Calculated properties

Compound  Space group  Case  Method  Result
PbFCl-type EuOCl  -  -  the Hubbard-I limit (on PBEsol, with multiplets scaled to measurement)  CT energy (filled bands → 4f) 3.1 eV; Ln valence from DFT+Hubbard-I 3
KRuRhSb2  P4/nmm  -  DFT (r2SCAN)  ΔEf -0.39 eV atom⁻¹
Li12Si3B2  R-3m  -  DFT (PBE)  ΔEf -0.16 eV atom⁻¹
K2LiYP2  P-4m2  -  r2SCANh  computed bandgap energy 2.63 eV
LiMnGeF7  C2  -  hybrid DFT (HSE06)  computed lowest direct bandgap 4.91 eV
Ag5Zn2Fe3O10  C2/m  substrate: MgO(111)  DFT (r2SCAN)  misfit strain for the best simple lattice match to MgO(111) 15.3 %; minimum coincidence cell area A_min on MgO(111) for misfit up to 2% 38 Å²
NiFeOF3  Pmn2_1  transition: Néel  r2SCAN+U fit to orders, Monte Carlo  Néel temperature TN from a fit to the energies of magnetic orderings 186 K
MnFeScO4  Imma  -  hybrid DFT (HSE06)  ΔEf -2.53 eV atom⁻¹